Simulation summary

According to PBEsol, tetragonal strontium zirconate has a mean electronic relative permittivity of 4.678, a long-wavelength refractive index (mean over directions) of 2.163 and a birefringence (extraordinary less ordinary index) of 0.034.
According to r2SCAN, In2Al2P3As (space group Pmm2) has a mean electronic relative permittivity of 8.691 and a long-wavelength refractive index (mean over directions) of 2.948.
According to PBEsol, ZrSiC2 (space group #160) (remark: doubtful) has a mean electronic relative permittivity of 14.76 and a long-wavelength refractive index (mean over directions) of 3.841.
According to PBE, MgHfO3 (magnesium hafnate) (space group #161) has a mean electronic relative permittivity of 4.048, a long-wavelength refractive index (mean over directions) of 2.012 and a birefringence (extraordinary less ordinary index) of -0.021.
According to PBEsol, B1 barium sulfide has a mean electronic relative permittivity of 4.997, a long-wavelength refractive index (mean over directions) of 2.236 and a birefringence (extraordinary less ordinary index) of 0.000. In experiments on it, the electronic permittivity is 4.64 (rock-salt) and the refractive index is 2.155 (B1, rock salt, at 589 nm).
According to PBE, LiAgF2 (space group #122) has a mean electronic relative permittivity of 2.789 and a long-wavelength refractive index (mean over directions) of 1.670.
According to PBEsol, SnGeO4 (space group #30) has a mean electronic relative permittivity of 4.800 and a long-wavelength refractive index (mean over directions) of 2.191.
According to PBE, Ga2Al2P3As (space group #8) has a mean electronic relative permittivity of 9.867 and a long-wavelength refractive index (mean over directions) of 3.141.
According to PBEsol, CsTlTiF6 (space group #156) has a mean electronic relative permittivity of 2.691, a long-wavelength refractive index (mean over directions) of 1.641 and a birefringence (extraordinary less ordinary index) of -0.086.
According to PBEsol, AlB2N3 (space group #36) has a mean electronic relative permittivity of 4.756 and a long-wavelength refractive index (mean over directions) of 2.181.
According to PBE, rock-salt AgBr (space group Fm-3m) has a mean electronic relative permittivity of 5.877, a long-wavelength refractive index (mean over directions) of 2.424 and a birefringence (extraordinary less ordinary index) of 0.000. As measured, it has an electronic permittivity of 4.62 (298 K) and a refractive index of 2.25 (bromyrite, at 589 nm, cubic).
At the PBE level, Ca2PbO4 (calcium plumbate) (space group #55) shows a mean electronic relative permittivity of 4.737 and a long-wavelength refractive index (mean over directions) of 2.176.
At the PBEsol level, Na3LiS4 (space group P-6m2) (remark: doubtful) shows a mean electronic relative permittivity of 4.450 and a long-wavelength refractive index (mean over directions) of 2.109.
According to PBE, CsAlS2 (space group #227) has a mean electronic relative permittivity of 3.846, a long-wavelength refractive index (mean over directions) of 1.961 and a birefringence (extraordinary less ordinary index) of 0.000.
According to PBEsol, geikielite (magnesium titanate) (space group #148) has a mean electronic relative permittivity of 4.743, a long-wavelength refractive index (mean over directions) of 2.178 and a birefringence (extraordinary less ordinary index) of -0.301. In the lab, it shows a refractive index of 2.19 (geikielite (hexagonal), mean index).
At the RPBE+D3 level, rock-salt LiBr (space group Fm-3m) shows a mean electronic relative permittivity of 3.365, a long-wavelength refractive index (mean over directions) of 1.835 and a birefringence (extraordinary less ordinary index) of 0.000. Experimentally, it has an electronic permittivity of 3.16 (293 K) and a refractive index of 1.783 (cubic, single crystal, at 589 nm, 298 K).
At the r2SCAN level, LiC (space group #71) shows a mean electronic relative permittivity of 3.138 and a long-wavelength refractive index (mean over directions) of 1.772.
At the PBE level, MgO (magnesium oxide) (space group #136) shows a mean electronic relative permittivity of 2.913. Measurements on MgO (NaCl type, Fm-3m) find an electronic permittivity of 2.95 (infrared reflectivity oscillator fit).
According to PBE, wurtzite zinc sulfide (space group #186) has a mean electronic relative permittivity of 5.847, a long-wavelength refractive index (mean over directions) of 2.418 and a birefringence (extraordinary less ordinary index) of 0.024. Measurements on ZnS (ZnS type) find an electronic permittivity of 5.07. Measurements on ZnS (cubic, F-43m) find a refractive index of 2.35 (at 633 nm, bulk, mean index). Measurements on ZnS (wurtzite, P63mc) find a size of the birefringence of 0.02.
According to PBE+D3(BJ), Al4TeSSe2 (space group #156) has a mean electronic relative permittivity of 7.064.
At the PBEsol level, CdMg3O4 (space group #38) shows a mean electronic relative permittivity of 3.501 and a long-wavelength refractive index (mean over directions) of 1.871.
According to PBE, PbSbAsO6 (space group #149) has a mean electronic relative permittivity of 4.524 and a long-wavelength refractive index (mean over directions) of 2.127.
According to r2SCAN, Mg4Sn2SiGeN8 (space group #1) has a mean electronic relative permittivity of 4.893 and a long-wavelength refractive index (mean over directions) of 2.212.
According to PBEsol, In2ScAlO6 (space group #146) has a mean electronic relative permittivity of 4.554, a long-wavelength refractive index (mean over directions) of 2.134 and a birefringence (extraordinary less ordinary index) of -0.072.